## ScAlN₂ (R3̄m)
PET-OMAD-S+D3(BJ) (machine-learned potential) results
atomic volume: 9.5 Å^3/atom

## ringwoodite (Mg₂SiO₄), under uniaxial strain of +1.6% in the [001] direction
DFT-PBEsol results
atomic volume: 9.5 Å^3/atom
experiment: unstrained Mg2SiO4 (Fd-3m): volume = 9.36 Å³/atom (diffraction)

## fcc Ca (Fm-3m), at 1 GPa
DFT-PBE results
atomic volume: 38.4 Å^3/atom
experiment: Ca (Fm-3m) at ambient pressure: volume = 43.93 Å³/atom (298 K, diffraction)

## NiRhAl₂ (P4/mmm)
DFT-PBE results
atomic volume: 13.0 Å^3/atom

## SnSi₃ (Fmm2), biaxial ε∥ = +1%, (001) plane
GFN1-xTB (tight binding) results
atomic volume: 25.7 Å^3/atom

## YAg (Pm-3m)
DFT-PBEsol results
atomic volume: 23.0 Å^3/atom
experiment: volume = 23.52 Å³/atom (diffraction)

## pretulite (ScPO₄)
DFT-PBE results
atomic volume: 10.8 Å^3/atom
experiment: volume = 10.50 Å³/atom (diffraction)

## α-MoB₂ (P6/mmm)
optB86b-vdW results
atomic volume: 8.8 Å^3/atom
experiment: volume = 8.36 Å³/atom (diffraction)

## Ag (Fm3̄m), P = 4.5 GPa
AM05 results
atomic volume: 16.1 Å^3/atom
experiment: Ag (Fm-3m) at ambient pressure: volume = 16.87 Å³/atom (diffraction)

## GaAl₂P₂Sb (P3m1), under uniaxial strain of +2% in the [0001] direction
DFT-PBEsol results
atomic volume: 23.2 Å^3/atom

## zinc-blende ZnTe, biaxial ε∥ = +1.5%, (001) plane
PET-OMAD-S (machine-learned potential) results
atomic volume: 28.4 Å^3/atom
experiment: unstrained ZnTe (F-43m): volume = 28.22 Å³/atom (diffraction)

## 2H-AgGaO₂
DFT-PBEsol results
atomic volume: 11.9 Å^3/atom
experiment: AgGaO2 (Pna21): volume = 13.59 Å³/atom (293 K, diffraction)

## Ga₂AlBN₄ (P4̄2m), biaxial ε∥ = +0.75%, (001) plane
rev-vdW-DF2 results
atomic volume: 9.8 Å^3/atom

## W₃Mo (P4₂/mmc)
MACE-MPA-0 (machine-learned potential) results
atomic volume: 16.2 Å^3/atom

## 2H-AlN, biaxial ε∥ = +2%, (0001) plane
DFT-PBEsol results
atomic volume: 10.8 Å^3/atom
experiment: unstrained AlN (P63mc): volume = 10.43 Å³/atom (diffraction)

## Na2Te (Fm-3m)
DFT-PBEsol results
atomic volume: 31.6 Å^3/atom
experiment: volume = 32.60 Å³/atom (diffraction)

## 3C-SiC (F-43m), -1.2% biaxial strain in the (001) plane
MEAM (force field) results
atomic volume: 10.2 Å^3/atom
experiment: unstrained SiC (F-43m): volume = 10.35 Å³/atom (diffraction)

## Cs3BrCl2 (P-3m1)
DFT-PBE results
atomic volume: 38.8 Å^3/atom

## KZnAs (P6₃/mmc), under uniaxial strain of +1% in the [0001] direction
DFT-PBEsol results
atomic volume: 26.1 Å^3/atom
experiment: unstrained KZnAs (P63/mmc): volume = 26.43 Å³/atom (diffraction)

## marcasite-type RuP₂ (Pnnm)
DFT (r2SCAN) results
atomic volume: 14.6 Å^3/atom
experiment: volume = 14.42 Å³/atom (diffraction)

## rock-salt ZrN (Fm3̄m)
DFT-PBE results
atomic volume: 12.1 Å^3/atom
experiment: volume = 11.99 Å³/atom (diffraction)

## rock-salt TiN (Fm-3m)
DFT (r2SCAN) results
atomic volume: 9.5 Å^3/atom
experiment: volume = 9.51 Å³/atom (diffraction)

## ZrTi2HfN4 (P4mm)
MACE-MPA-0 (machine-learned potential) results
atomic volume: 10.9 Å^3/atom

## ScGaAl2N4 (P4mm)
PET-MAD-S 1.6 (machine-learned potential) results
atomic volume: 9.4 Å^3/atom